First-principles data

Crystal, Space group, Case, experiment, Theory, Remark, Result
tetragonal lanthanum vanadate, -, uniaxial strain ε = +2% along [001], unstrained LaVO4 (P21/c): volume 13.91 Å³/atom (diffraction), DFT (PBEsol), -, volume 15.0 Å³ per atom
elpasolite Cs2KCuF6, -, -2.4% biaxial (111) strain at constant perpendicular cell length, -, HSE06 hybrid DFT, -, calculated band gap 4.20 eV
PtNiCuAl3, "P4mm, no. 99", -, -, r2SCAN+rVV10, -, "density of states within about 0.2 eV of the Fermi level 0.284 states/eV per atom; Drude plasma energy (mean over directions) 6.319 eV; Drude plasma energy (in the basal plane) 6.848 eV; resistivity times mean free path, ρλ (mean over directions) 10.80 10⁻¹⁶ Ω m²; resistivity times mean free path, ρλ (in the basal plane) 9.487 10⁻¹⁶ Ω m²; resistivity times mean free path, ρλ (along c) 14.96 10⁻¹⁶ Ω m²"
CoPb2I6, "C2/m, no. 12", -, -, r2SCAN meta-GGA, doubtful: it includes the strain energy of another functional's geometry, formation energy -0.72 eV per atom
CaZr2Pt3, "P4/mmm, no. 123", -, -, MACE-MPA-0 (machine-learned potential), -, shear modulus (Hill average) 35.41 GPa; Young's modulus (Hill average) 95.50 GPa; elastic constant C11 145.0 GPa; elastic constant C12 97.86 GPa; elastic constant C13 75.96 GPa; elastic constant C33 156.4 GPa
Sn2Ge2STe3, Pm, -, -, r2SCAN+rVV10, -, electron effective mass 0.20 electron masses
Ag2HfSe3, "Imm2, no. 44", -, -, DFT (PBEsol), -, elastic Debye temperature 126.9 K
Cs4TlCl5, I4, +1.2% uniaxial strain along [100], -, r2SCAN meta-GGA, -, volume 41.3 Å³ per atom
ZnIn2PbCl6, "R3, no. 146", -, -, HSE06 hybrid DFT, -, elastic constant C44 1.36 GPa
GaInAsBi, "P3m1, no. 156", -, -, DFT-LDA, -, volume 29.1 Å³ per atom
brownmillerite Sr2In2O5, Ima2, +2% uniaxial strain along [001], -, r2SCAN meta-GGA, -, static dielectric constant 13.2
InScB2Sb4, "I-42m, no. 121", -, -, r2SCAN meta-GGA, -, calculated band gap 0.00 eV